Simulation summary

Task: estimate the PBEsol result for LaScTaNbO8 (space group P2).
Answer: computed band gap 3.53 eV

Task: estimate the GW (G0W0 from PBE) result for 2H-SnS₂ (space group P3̄m1) (strained +3.6% in shear between [11̄00] and [0001]).
Answer: computed band gap 1.94 eV
In the lab, unstrained SnS2 (hexagonal, P-3m1) shows a band gap of 2.3 eV.

Task: estimate the LAK result for Sn₂SSeTe₂ (space group P3m1).
Answer: computed band gap 0.00 eV

Q: What does r2SCAN give for HfTiO₄ (space group Pmmm) (strained +6.75% in shear between [001] and [100])?
A: The computed band gap is 2.25 eV.
As measured, HfTiO4 (orthorhombic, Pbcn) has an optical gap of 3.42 eV (nanostructure, nanocrystalline sputtered film, allowed indirect transition, optical transmission).

Task: estimate the HSE06@PBE result for MgI2 (space group R-3m) (-2.4% biaxial strain in the (0001) plane).
Answer: computed band gap 4.04 eV

Q: What does HSE06 give for a two-dimensional (2D) nanosheet of TiSnSSe₃ (+2% uniaxial strain along the shortest lattice vector, other dimensions fixed)?
A: The computed band gap is 0.00 eV.

Q: What does PBEsol give for Zr2AlN (space group P63/mmc) (-1% biaxial strain in the (0001) plane)?
A: The computed band gap is 0.00 eV.

Q: What does HSE06@PBE give for PbFCl-type BiOBr?
A: The computed band gap is 3.07 eV.
As measured, it has a band gap of 2.92 eV (experimental value quoted from Springer Materials).

Q: What does HSE06@PBE give for MgCd₃ZnTe₅ (space group Cm)?
A: The computed band gap is 1.85 eV.

Task: estimate the TASK result for In₂AlP₃ (space group P3m1).
Answer: computed band gap 2.40 eV

Task: estimate the HSE06@PBE result for Rb₂LiMoF₆ (space group Fm3̄m).
Answer: computed band gap 4.23 eV

Q: What does MS2 give for GaBN₂ (space group R3m) (under 10 GPa pressure)?
A: The computed band gap is 2.83 eV.

Task: estimate the GW (G0W0 from PBE) result for 2H-ZnSe.
Answer: computed band gap 2.40 eV
In the lab, ZnSe (P63mc) shows a band gap of 2.8 eV (wurtzite, 300 K, direct).

Q: What does PBE0@PBE give for PbSnSSe (space group Amm2)?
A: The computed band gap is 1.74 eV.

Task: estimate the PBEsol result for a sheet of GeSe (+2.4% uniaxial strain along a shortest lattice vector, other dimensions held).
Answer: computed band gap 0.95 eV

Q: What does rSCAN give for HfTiN₂ (space group P6̄m2)?
A: The computed band gap is 0.00 eV.

Task: estimate the LDA result for Pt2Mo-type VNi₂ (-2% uniaxial strain parallel to [100]).
Answer: computed band gap 0.00 eV

Q: What does PBE0 give for RbK₂Mn₂F₇ (space group I4/mmm) (+1.5% biaxial strain parallel to (001), zero out-of-plane strain) (remark: not the ground state)?
A: The computed band gap is 4.95 eV.

Task: estimate the HSE06 result for Al₂SeS (space group P6̄m2) (-2.25% biaxial strain parallel to (0001), zero out-of-plane strain).
Answer: computed band gap 1.89 eV

Q: What does HSE06+D3(BJ) give for Cs₂SnI₆ (space group Fm3̄m) ((001) in-plane biaxial strain of -2%)?
A: The computed band gap is 0.54 eV.

Task: estimate the PBE result for PbHfO₃ (space group R3m) ((0001) in-plane biaxial strain of +1%).
Answer: computed band gap 3.02 eV
When unstrained PbHfO3 (perovskite, Pbam) is measured, the band gap is 3.4 eV (optical measurement).

Task: estimate the PBE result for AuNiAl4 (space group Cccm).
Answer: computed band gap 0.00 eV

Q: What does PBE give for HfSi₂O₆ (space group C222) (strained +1.2% in shear between [100] and [001])?
A: The computed band gap is 5.11 eV.

Q: What does LDA give for Pb2ZrTiO6 (space group I4mm)?
A: The computed band gap is 2.19 eV.

Task: estimate the WC result for LuYCo₄ (space group F4̄3m) (FM ordering).
Answer: computed band gap 0.00 eV

Q: What does HSE06+D3(BJ) give for 4H-SiC (under 3 GPa pressure)?
A: The computed band gap is 3.17 eV.
Experiment gives SiC (4H, P63mc) at ambient pressure a band gap of 3.2 eV (indirect).

Task: estimate the r2SCAN result for BaW₆O₁₈ (space group P6mm) ((0001) in-plane biaxial strain of -1.5%).
Answer: computed band gap 0.00 eV

Task: estimate the PBEsol result for CuFeSe₂ (space group P3m1).
Answer: computed band gap 0.00 eV

Task: estimate the B3PW91 result for Al₄Te₂SeS (space group P3m1) (+3% biaxial strain parallel to (0001), zero out-of-plane strain).
Answer: computed band gap 1.94 eV

Q: What does PBE give for CuPt-ordered GaAlAs₂ (+2.4% uniaxial strain parallel to [0001])?
A: The computed band gap is 0.56 eV.

Task: estimate the PBE result for tetragonal BaTiO₃ (+3% biaxial strain parallel to (110), zero out-of-plane strain).
Answer: computed band gap 1.70 eV
In the lab, BaTiO3 (P4mm) shows a band gap of 3.3 eV (n-type).

Task: estimate the rev-vdW-DF2 result for Ti₂SeTe₃ (space group P3m1) (lattice parameters set to Mo₂SeTe₃ values).
Answer: computed band gap 0.00 eV